First-principles data

Q: What does r²SCAN give for ordered Hf₀.₅Zr₀.₅Si [Pmc2₁, no. 26]?
A: The mean atomic volume is 17.3 Å³/atom.

Q: What does GGA-PBEsol give for Ru₅Co₇ [P3m1, no. 156]?
A: The bulk elastic modulus is 268 GPa.

Q: What does LDA give for D019 Ti₃Sn [P6₃/mmc, no. 194]?
A: The density of electronic states g(E) within roughly 0.4 eV on either side of the Fermi level is 1.181 states/eV per atom.

Q: What does GGA-PBEsol give for the (110) surface of Hf₂FePtSb₂ [I4̄2d, no. 122] (d_slab = 6.6 Å)?
A: The average nearest-neighbor distance ⟨d_NN⟩ is 2.561 Å, the film thickness (nucleus to nucleus) is 4.768 Å and the minimum distance between any two atoms is 2.494 Å.

Task: estimate the LDA result for neutral interstitial indium (Inᵢ) in La₆In₂C [Fm3̄m, no. 225] (36-atom host supercell, chemical potentials taken from the elemental phases) (remark: doubtful: it includes the strain energy of another functional's geometry).
Answer: energy of formation -0.02 eV

Task: estimate the GGA-PBEsol result for FeAu₄ [I4/mmm, no. 139].
Answer: total magnetic moment per atom 0.60 μ_B/atom
Experimentally, FeAu4 (alloy, Fm-3m) has a saturation moment per atom of 0.52 μB (saturation magnetisation at 5 K).

Q: What does OFR2 give for V₃Cr₅ [Im3̄m, no. 229]?
A: The density of electronic states g(E) within roughly 0.4 eV on either side of the Fermi level is 0.816 states/eV per atom.

Q: What does HSE06 give for the (101̄0) surface of GaF₃ [R3̄c, no. 167] (d_slab = 5.8 Å)?
A: The electron affinity is 4.91 eV.

Q: What does GGA-PBEsol give for substitutional gallium on the cobalt site (Ga(Co)) in ScCo₄Al [F4̄3m, no. 216] (on 1 of 16 sublattice sites) (remark: doubtful)?
A: The total spin magnetic moment of the cell is 12.49 Bohr magnetons.

Task: estimate the GGA-PBEsol result for substitutional sodium (Na(Mo)) in Mo (on 1 of 32 sublattice sites) (remark: doubtful).
Answer: density of electronic states g(E) within roughly 0.4 eV on either side of the Fermi level 0.588 states/eV per atom

Q: What does GGA-PBEsol give for substitutional zirconium on the platinum site (Zr(Pt)) in half-Heusler TiPtGe [F4̄3m, no. 216] (on 1 of 8 sublattice sites)?
A: The total spin magnetic moment of the cell is 3.945 Bohr magnetons and the largest local magnetic moment (spin contribution) is 0.543 Bohr magnetons.

Q: What does HSE06 give for substitutional arsenic on the silicon site (As(Si)) (5-fold site) in Ca₂Pt₇GaSi₃ [I4̄m2, no. 119] (on 1 of 6 sublattice sites)?
A: The substitution energy is 0.80 eV.

Task: estimate the r²SCAN result for the (010) surface of Ga₂Al₂PSb₃ [Cm, no. 8] (d_slab = 8.4 Å).
Answer: computed minimum direct band gap 1.420 eV

Q: What does r2SCAN+SOC give for RbPd₂F₅ [Imma, no. 74]?
A: The density of electronic states g(E) within roughly 0.4 eV on either side of the Fermi level is 0.519 states/eV per atom.

Task: estimate the mTASK result for substitutional vanadium on the niobium site (site 1 of 3) in Nb₁₀Ga₆C [P3̄1m, no. 162] (on 1 of 30 sublattice sites).
Answer: density of electronic states g(E) within roughly 0.4 eV on either side of the Fermi level 0.491 states/eV per atom

Task: estimate the r²SCAN result for substitutional cadmium on the bismuth site (Cd(Bi)) in Pd₃Bi₂MnO₈ [P1̄, no. 2] (on 1 of 4 sublattice sites).
Answer: substitution energy 0.15 eV

Task: estimate the r²SCAN result for the (010) surface of ScNbP [Pnma, no. 62] (d_slab = 3.5 Å).
Answer: γ_surf 1.93 J/m2

Task: estimate the r²SCAN result for BaPdAg₂ [R3̄m, no. 166].
Answer: E_form -0.27 eV per atom

Task: estimate the vdW-DF-C09 result for substitutional fluorine on the oxygen site (F(O)) (next to 2 Ca and 4 Sr) in ordered Sr₀.₅Ca₀.₅O [P4/mmm, no. 123] (on 1 of 16 sublattice sites) (remark: doubtful).
Answer: total spin magnetic moment of the cell 0.001 Bohr magnetons and largest local magnetic moment (spin contribution) 0.000 Bohr magnetons

Task: estimate the HSE12s result for Sc₅SnTe₅ [C2/m, no. 12].
Answer: density of electronic states g(E) within roughly 0.4 eV on either side of the Fermi level 0.238 states/eV per atom

Q: What does AM05 give for substitutional lead (Pb(Pt)) in Pt (on 1 of 27 sublattice sites) (remark: doubtful: it includes the strain energy of another functional's geometry)?
A: The substitution energy is 0.45 eV.

Q: What does vdW-DF3-opt1 give for AlPTe2Se2 [P1] (remark: doubtful: it relaxed to a cell whose proportions differ from the given one's by over 8%)?
A: The computed E_g is 0.35 eV.

Task: estimate the GGA-PBEsol result for Rb₂LiVF₆ [Fm3̄m, no. 225] (remark: doubtful: the average over energy may be far from the value at the Fermi level itself, and can even change the other way).
Answer: density of electronic states g(E) within roughly 0.4 eV on either side of the Fermi level 0.418 states/eV per atom

Q: What does r2SCAN+D4 give for RbBa₂BiO₅ [Immm, no. 71]?
A: The mean atomic volume is 18.9 Å³/atom.

Q: What does r²SCAN give for substitutional calcium on the titanium site (Ca(Ti)) in Ti₃Pt [Pm3̄n, no. 223] (on 1 of 24 sublattice sites)?
A: The substitution energy is 2.75 eV.

Task: estimate the GGA-PBEsol result for substitutional iron on the molybdenum site (Fe(Mo)) (next to 2 Mo and 6 V) in V₃Mo₄ [R3̄, no. 148] (on 1 of 16 sublattice sites) (remark: doubtful).
Answer: substitution energy 0.11 eV

Task: estimate the rev-vdW-DF2 result for the (101̄0) surface of ScTi₂Zn₆ [P6/mmm, no. 191] (d_slab = 12.7 Å) (remark: doubtful: it includes the strain energy of another functional's geometry).
Answer: γ_surf 1.68 J/m2

Task: estimate the r2SCAN+SOC result for the (100) surface of Mg₃S₂Se [Immm, no. 71] (d_slab = 3.7 Å).
Answer: electron affinity 3.08 eV

Task: estimate the WC result for the (112̄0) surface of YPtP [P6̄m2, no. 187] (d_slab = 8.2 Å).
Answer: work function 3.97 eV

Q: What does GGA-PBEsol give for Hg₂GePbP₄ [I4̄, no. 82]?
A: The E_form is 0.09 eV per atom.

Task: estimate the rVV10 result for TaMoTe4 [Pmn21].
Answer: density of electronic states g(E) within roughly 0.4 eV on either side of the Fermi level 0.467 states/eV per atom

Q: What does GGA-PBEsol give for the (001) surface of cattierite (CoS₂) (d_slab = 8.1 Å)?
A: The work function is 4.88 eV.